C$_3$Mo$_4$ [P$\bar{6}$m2, hexagonal] by r2SCAN meta-GGA → volume 11.6 Å³/atom
H$_3$Li$_3$Pt [P4/mmm, tetragonal] by r2SCAN meta-GGA → volume 9.5 Å³/atom
AcB$_2$C$_2$ [I4/mcm, tetragonal] by r2SCAN meta-GGA → volume 12.5 Å³/atom
AlMg [P4/nmm, tetragonal] by DFT (PBEsol) → volume 19.2 Å³/atom
RaBaN2H2 [I41md] by r2SCAN meta-GGA → volume 18.3 Å³/atom
InP$_2$Y [P3m1, trigonal] by r²SCAN+rVV10 → volume 24.7 Å³/atom
AsMg$_2$Pd [Fm$\bar{3}$m, cubic] by r2SCAN meta-GGA → volume 17.3 Å³/atom
Bi$_4$O$_7$ [Cmcm, orthorhombic], NM calculation by r²SCAN+rVV10 → volume 14.8 Å³/atom; vs lab value: Bi4O7 (P-1): volume = 15.47 Å³/atom (diffraction)
GaCl$_3$ (gallium trichloride) [C2/m, monoclinic] by rev-vdW-DF2 → volume 29.1 Å³/atom; vs lab value: volume = 29.31 Å³/atom (diffraction)
Li4TeO5 [P-1] by HSE06 hybrid DFT → volume 9.1 Å³/atom; vs lab value: volume = 9.12 Å³/atom (diffraction)
AuIn$_2$ [Fm$\bar{3}$m, cubic] by DFT (PBEsol) → volume 23.3 Å³/atom; vs lab value: volume = 22.91 Å³/atom (diffraction)
AcPt3 [Pm-3m] by DFT (PBEsol) → volume 19.2 Å³/atom
Hg$_2$LaLu [P4/mmm, tetragonal] by DFT (PBE) → volume 27.0 Å³/atom
Na3Hg3Pb2Sb [P63/mcm] by r2SCAN meta-GGA → volume 26.6 Å³/atom
CaNi$_2$O$_6$Pr [R32, rhombohedral] by r2SCAN meta-GGA → volume 10.6 Å³/atom
KAlF$_4$ (potassium tetrafluoroaluminate) [Cmcm, orthorhombic] by r2SCAN meta-GGA → volume 13.7 Å³/atom; vs lab value: KAlF4 (P4/mbm): volume = 13.05 Å³/atom (diffraction)